Computed values

LaCoGe [P4/nmm] (no spin) was studied in DFT (PBEsol), where its calculated electronic band gap equals 0.00 eV.
Within TASK, alpha-lead(II) oxide [P4/nmm] (shear strain of +2.25% between the [100] and [001] directions) is found to have a calculated Eg (direct) of 3.575 eV. In the lab, unstrained PbO (P4/nmm) shows a smallest direct gap of 2.84 eV (300 K, optical absorption).
SnH3BCl5NSi [P2_1/m] was studied in MACE-MPA-0+D3(BJ) (machine-learned potential), where its cell volume per atom equals 21.6 Å³ per atom.
SnSi6CGe6 [Cm] was studied in GFN1-xTB (tight binding), where its calculated electronic band gap equals 0.00 eV.
BeHg3S4 [P-43m] (+1.2% biaxial strain in the (001) plane) was studied in r2SCAN meta-GGA, where its cell volume per atom equals 22.8 Å³ per atom.
FrLiHgSe2 [I-4m2] was studied in DFT (PBEsol), where its bulk elastic modulus equals 25 GPa.
Within HSE12s, LiBi2NbO6 [R3] (R3-type order, 67% pairs of dissimilar atoms) (remark: doubtful: a label or description may not fit the structure that was computed) is found to have a median optical transition energy E_med of 6.788 eV.
Within HSE06+D3, C10H4Cl2N2S [P-1] (at p = 1.5 GPa) is found to have a longest H–neighbour distance in the first coordination sphere of 1.082 Å and a volumetric change of -10.36 %.
Ti2Fe3Al [P4/mmm] was studied in WC (remark: doubtful: the average over energy may be far from the value at the Fermi level itself, and can even change the other way), where its density of states N(E) averaged over approximately EF ± 0.2 eV equals 0.959 states/eV per atom.
Within optB88-vdW, Ag2AuSb4 [C2/m] ((001)-plane biaxial strain: +1%) is found to have a density of states N(E) averaged over approximately EF ± 0.2 eV of 0.500 states/eV per atom.
C4H12I2CuN20 [P4nc] was studied in r2SCAN+D3(BJ), where its cell volume per atom equals 12.2 Å³ per atom.
Within DFT-LDA, a two-dimensional structure of ZrSnS2Se2 (in-plane εxx = εyy = +1%) (remark: doubtful) is found to have an electron work function of 6.42 eV.
Within r2SCAN meta-GGA, PtTi [R-3m] is found to have a calculated electronic band gap of 0.00 eV.
Ca3V2O8 [C2/m] (-0.75% uniaxial strain along [010]) was studied in r2SCAN meta-GGA, where its reciprocal of the direction-averaged inverse hole effective mass equals 2.368 mₑ, its strain energy equals 0.331 meV atom⁻¹ and its σ_uniaxial (tensile > 0) equals -0.879 GPa.
LaFeSi3 [I4mm] (uniaxial strain ∥ [110]: -1.5%) was studied in vdW-DF, where its density of states N(E) averaged over approximately EF ± 0.2 eV equals 0.459 states/eV per atom.
Within vdW-DF3-opt2, VRh [Cmmm] (uniaxial strain ∥ [010]: -1.5%) is found to have a density of states N(E) averaged over approximately EF ± 0.2 eV of 0.800 states/eV per atom and a mean carrier speed at the Fermi energy of 2.707 10⁵ m/s.
Mn2Pd4InSb [R-3m] was studied in MACE-MPA-0 (machine-learned potential), where its cell volume per atom equals 16.7 Å³ per atom.
Mg3STe2 [P3m1] was studied in DFT (PBEsol), where its cell volume per atom equals 29.4 Å³ per atom.
Within vdW-DF3-opt2, Cd2SnSiAs4 [Fmm2] is found to have a calculated electronic band gap of 0.00 eV.
VTiSi4 [F222] (+3% (001) biaxial strain, out-of-plane dimension fixed) was studied in DFT (PBEsol), where its density of states N(E) averaged over approximately EF ± 0.2 eV equals 0.350 states/eV per atom, its strain energy equals 26.59 meV atom⁻¹ and its direction-averaged in-plane stress σip (positive for tension) equals 10.00 GPa.
Au3Ni4In2 [C2/m] ((001)-plane biaxial strain: +2%) was studied in vdW-DF3-opt1, where its calculated electronic band gap equals 0.00 eV.
Within rVV10, NOBr [Pnma] is found to have a calculated density of 3.054 g/cc, a ⟨dNN⟩ of 1.631 Å, an a-axis lattice constant of 5.353 Å and a unit-cell parameter c of 12.05 Å.
Within DFT (PBEsol), Ti2CrCoPt2Al2 [Pmmm] (uniaxial strain ∥ [100]: +1.5%) is found to have a magnetization M of 0.06 μ_B/atom.
Within LDA+SOC, UReB3 [P6_3/mmc] ((0001)-plane biaxial strain: +3.6%) is found to have a cell volume per atom of 11.6 Å³ per atom. As measured, unstrained UReB3 (P63/mmc) has a volume of 11.40 Å³/atom (diffraction).